Calculated properties

| crystal | symmetry | case | functional | remark | result | lab value |
|---|---|---|---|---|---|---|
| Sn4Si4CGe7 | P1 | Sb substitutional on Si (site 4 of 4), 1 in every 8 substituted | r2SCAN | - | cell length a 4.066 Å; b-axis lattice constant 7.005 Å; unit cell dimension c 13.89 Å; d_avg (doped site to nearest atom) 2.227 Å; relative change in volume per atom 2.525 % | - |
| Au4GeP10 | R3m | - | r2SCAN | - | cell length a 7.341 Å; unit cell dimension c 18.24 Å | - |
| Sc3Co8Sn | P3m1 | Ru substitutional on Co (site 1 of 4), 1 in every 24 substituted | r2SCAN | - | cell length a 4.863 Å; unit cell dimension c 8.134 Å; ⟨dNN⟩ (dopant site, 6-fold coordination) 2.530 Å; relative change in volume per atom 0.842 % | - |
| Hf2TiVO8 | Pmmm | - | r2SCAN | - | cell length a 3.111 Å; b-axis lattice constant 6.568 Å; unit cell dimension c 6.651 Å | - |
| A15 Nb3Pt | Pm-3n | Cu substitutional on Nb, 1 in every 24 substituted | r2SCAN | - | cell length a 5.155 Å; ⟨dNN⟩ (dopant site, 14-fold coordination) 2.974 Å; relative change in volume per atom -0.944 % | - |
| Mn3CoSi | P2_13 | - | PBEsol | - | cell length a 5.970 Å; crystallographic density Dx 7.860 g/cm^3; average nearest-neighbor distance 2.348 Å; minimum atomic pair distance r_min 2.245 Å | a = 6.26 Å |
| Sb2SeTe2 | P-1 | - | r2SCAN+D3(BJ) | - | cell length a 4.196 Å; b-axis lattice constant 7.249 Å; unit cell dimension c 10.40 Å | - |
| V3Fe | Pm-3n | Al substituting for Fe, 1 in 8 | r2SCAN | - | cell length a 4.636 Å; ⟨dNN⟩ (dopant site, 12-fold coordination) 2.652 Å; relative change in volume per atom 1.392 % | - |
| FeIr3 | P4/mmm | Y substitutional on Ir (site 2 of 2), 1 in every 24 substituted | PBEsol | - | cell length a 3.796 Å; unit cell dimension c 3.789 Å; ⟨dNN⟩ (dopant site, 12-fold coordination) 2.766 Å; relative change in volume per atom 2.181 % | - |
| Mn3Co4Pt | P-4m2 | Pd substituting for Co (site 3 of 3), 1 in 16 | r2SCAN | doubtful | cell length a 3.665 Å; ⟨dNN⟩ (dopant site, 12-fold coordination) 2.616 Å | - |
| TaNb3C2N2 | P-6m2 | - | r2SCAN | - | cell length a 3.032 Å; unit cell dimension c 10.95 Å | - |
| Sr2IrAuIn4 | Amm2 | - | r2SCAN | - | cell length a 7.937 Å; b-axis lattice constant 4.508 Å; unit cell dimension c 11.18 Å | - |